Ni-site Al (AlNi) in barium nickelate (space group P63mc, no. 186) (1 out of 6) was studied in GAM, where its computed widest gap near the Fermi level equals 1.125 eV and its computed gap between filled and empty levels equals 0.000 eV. thortveitite-type scandium pyrogermanate was studied in DD-r2SCANH, where its computed widest gap near the Fermi level equals 7.691 eV and its computed gap between filled and empty levels equals 7.691 eV. Within r2SCAN0, Sb-site Si (SiSb) (next to 4 Ga) in GaInPSb (space group P-4m2, no. 115) (1 out of 8) (remark: doubtful) is found to have a computed widest gap near the Fermi level of 0.766 eV, a computed gap between filled and empty levels of 0.000 eV, a net spin moment of the cell of 0.500 μB and a largest spin moment on one atom of 0.197 μB. A neutral vacant Se site (VSe) (site 1 of 2) in lithium aluminum selenide (space group Pna21, no. 33) (simulation box of 32 atoms) was studied in DFT-PBEsol, where its computed widest gap near the Fermi level equals 2.651 eV and its computed gap between filled and empty levels equals 2.651 eV. As measured, undoped LiAlSe2 (Pna21) has a band gap of 3.6 eV (powder, optical band gap). Within DFT-PBEsol, O-site N (NO) (next to 1 Ge, 1 Hf and 1 Sn) in Ge2HfO8Sn (space group C2/m, no. 12) (1 out of 24) (remark: doubtful) is found to have a computed widest gap near the Fermi level of 1.004 eV. Within DD-RSH-CAM, BaBr2O6 (space group C2/c, no. 15) is found to have a computed widest gap near the Fermi level of 8.335 eV and a computed gap between filled and empty levels of 8.335 eV. Within DFT-HSE06, Te-site Bi (BiTe) (site 4 of 4) in trigonal GST-427 (1 out of 28) is found to have a computed widest gap near the Fermi level of 0.521 eV and a computed gap between filled and empty levels of 0.000 eV. W-site Mo (MoW) in InO8ScW2 (space group P-3m1, no. 164) (x_Mo = 16.7%) was studied in DFT-HSE06, where its computed widest gap near the Fermi level equals 4.679 eV and its computed gap between filled and empty levels equals 4.679 eV. Within DFT-HSE06, a neutral Te-on-S antisite (TeS) in Cd2STe3Zn2 (space group Pm, no. 6) (simulation box of 32 atoms) is found to have a computed widest gap near the Fermi level of 1.784 eV and a computed gap between filled and empty levels of 1.784 eV. BaGe2 (space group Pnma) was studied in r2SCAN+rVV10, where its computed widest gap near the Fermi level equals 0.735 eV and its computed gap between filled and empty levels equals 0.735 eV. Experimentally, BaGe2 (Pnma) has a band gap of 1.0 eV (orthorhombic). A neutral Cl vacancy (next to 1 Fr and 5 Tl) in FrTl2Cl3 (space group I4/mmm) (30-atom cell) was studied in SOGGA, where its computed widest gap near the Fermi level equals 2.258 eV and its computed gap between filled and empty levels equals 0.277 eV. Ba substituting for Rb (site 2 of 2) in Rb2PdF2Cl2 (space group Pmm2) (1 in 8) was studied in DFT-r2SCAN, where its computed widest gap near the Fermi level equals 1.747 eV and its computed gap between filled and empty levels equals 0.000 eV.